formula	symmetry	case	functional	remark	result	experiment
BaYAg4	C2/m	-	SG4	-	electronic density of states near the Fermi level (within about 0.4 eV) 0.593 states/eV per atom	-
RbLiCdO2	P3m1, No. 156	-	HSE	-	computed min. direct gap 2.510 eV	-
BaSrCuO2Se	I4/mmm, No. 139	-	r2SCAN+rVV10	-	formation energy per atom -2.1 eV/atom	-
Ta4CuGa	I422, No. 97	-	GGA-PBEsol	-	elastic modulus C33 362.8 GPa; elastic modulus C44 127.4 GPa; polarization-averaged intraband plasma energy 3.110 eV; intraband plasma energy for polarisation parallel to the basal plane 2.755 eV; Drude plasma energy ħω_p along the c axis 3.721 eV; direction-averaged resistivity scaling figure of merit (ρ_0λ) 16.80 10⁻¹⁶ Ω m²	-
Sb2Te2SeS	P-1, No. 2	-	PBEsol+D3(BJ)	doubtful: it includes the strain energy of another functional's geometry	formation energy per atom -0.1 eV/atom	-
SnPb3CGe3	P3m1, No. 156	-	HSE	-	lowest q = 0 optical phonon frequency ν_opt (minus sign if imaginary) 25.40 cm-1	-
Co2AuCu	P4/mmm, No. 123	-	r²SCAN	-	lowest q = 0 optical phonon frequency ν_opt (minus sign if imaginary) 115.8 cm-1	-
InAl3N2P2	Cm, No. 8	-	r²SCAN	-	lowest q = 0 optical phonon frequency ν_opt (minus sign if imaginary) 60.21 cm-1	-
Mg2CdZnSe2S2	Cm, No. 8	-	PBEsol+D3(BJ)	doubtful: it includes the strain energy of another functional's geometry	formation energy per atom -1.0 eV/atom	-
ordered Zr2Si0.25Ge0.75	P422, No. 89	-	TM	-	volume per atom 20 Å^3/atom	-
SrCaSb	I4/mmm, No. 139	P = 8 GPa	r²SCAN	-	lowest q = 0 optical phonon frequency ν_opt (minus sign if imaginary) 70.58 cm-1	-
Ta3Al2Si4	C2, No. 5	-	PET-MAD-S 1.6 (machine-learned potential)	-	formation energy per atom -0.4 eV/atom	-
CaMo2O4	I41/amd, No. 141	+3.6% axial strain in the [100] direction	GGA-PBEsol	-	highest spin magnetic moment among all atomic sites 1.148 μB; E(ε) − E(0) 14.45 meV/atom; longitudinal stress in uniaxial tension (+) or compression (−) 11.17 GPa	-
V3Mn6Al2Ga	Immm	-	GGA-PBEsol	doubtful	incompressibility 210 GPa	-
TaVPt2	P4/mmm	-	r²SCAN	-	electronic density of states near the Fermi level (within about 0.4 eV) 0.672 states/eV per atom; maximum zone-centre vibrational frequency of the computational cell 251.8 cm-1; mixing enthalpy with respect to P4/mmm VPt and P4/mmm TaPt -11.85 meV/atom	-
Sr6SnO8	Fm-3m, No. 225	-	r²SCAN	without LO-TO splitting	highest phonon wavenumber at q = 0 (without LO–TO splitting) 505 cm-1	-
Zr5Ru3	P4/mmm, No. 123	-1.5% axial strain in the [110] direction	CHGNet 0.3.0 (machine-learned potential)	without LO-TO splitting	highest phonon wavenumber at q = 0 (without LO–TO splitting) 172 cm-1	-
ZrVGa	P4/nmm, No. 129	-	GGA-PBEsol	-	electronic density of states near the Fermi level (within about 0.2 eV) 0.955 states/eV per atom	-
Sn7S2Se2Te3	R-3m, No. 166	-	GGA-PBEsol	-	elastic modulus C44 50.52 GPa; Voigt-Reuss-Hill Poisson ratio ν_VRH 0.257; longitudinal wave velocity of the polycrystalline aggregate 3.896 km s⁻¹; shear sound speed (polycrystalline) 2.228 km s⁻¹; elastic-constant Debye temperature T_D 244.6 K	-
TiAs	P63/mmc, No. 194	-	SevenNet-l3i5 (machine-learned potential)	-	volume per atom 17 Å^3/atom	-
HfRh	P21/m, No. 11	-	r²SCAN	-	volume per atom 18 Å^3/atom	HfRh (Pm-3m): volume = 16.80 Å³/atom (diffraction)
Mg3Y	Pm-3m, No. 221	-	r²SCAN	-	lowest q = 0 optical phonon frequency ν_opt (minus sign if imaginary) 160.7 cm-1	-
Ta2WO8	Cm, No. 8	biaxial ε_∥ = +0.75%, (001) plane	GGA-PBEsol	-	lowest q = 0 optical phonon frequency ν_opt (minus sign if imaginary) -201.9 cm-1	-
BI3	P63/m	at 8 GPa	rVV10	-	volume per atom 28 Å^3/atom	BI3 (P63/m) at ambient pressure: volume = 38.96 Å³/atom (diffraction)
LiAlO2	R-3m, No. 166	-	MACE-MPA-0 (machine-learned potential)	-	volume per atom 10 Å^3/atom	LiAlO2 (P41212): volume = 10.43 Å³/atom (345 K, diffraction)
MgTiZr2C	P4/mmm, No. 123	-	GGA-PBEsol	-	ρλ figure of merit for basal-plane transport 15.02 10⁻¹⁶ Ω m²; c-axis resistivity–mean free path product 13.96 10⁻¹⁶ Ω m²; Voigt-Reuss-Hill Poisson ratio ν_VRH 0.224; longitudinal wave velocity of the polycrystalline aggregate 7.013 km s⁻¹; shear sound speed (polycrystalline) 4.182 km s⁻¹; elastic-constant Debye temperature T_D 530.2 K	-
V8Pt	I4/mmm, No. 139	-	r2SCAN+SOC	-	volume per atom 13 Å^3/atom	-
HgMg4SSe4	R3m, No. 160	-	r²SCAN	-	volume per atom 26 Å^3/atom	-
MgPtPd2	P4/mmm, No. 123	-	r²SCAN	-	c-axis resistivity–mean free path product 6.277 10⁻¹⁶ Ω m²	-
Cd2MgZn3S6	P1	-	GGA-PBEsol	-	volume per atom 21 Å^3/atom	-
Zr8Co2CuNi	P422	-	PET-OMat-S (machine-learned potential)	-	formation energy per atom -0.2 eV/atom	-
AgCuAl2Te4	I-4	+3% biaxial strain in the (100) plane	r²SCAN	without LO-TO splitting	highest phonon wavenumber at q = 0 (without LO–TO splitting) 312 cm-1	-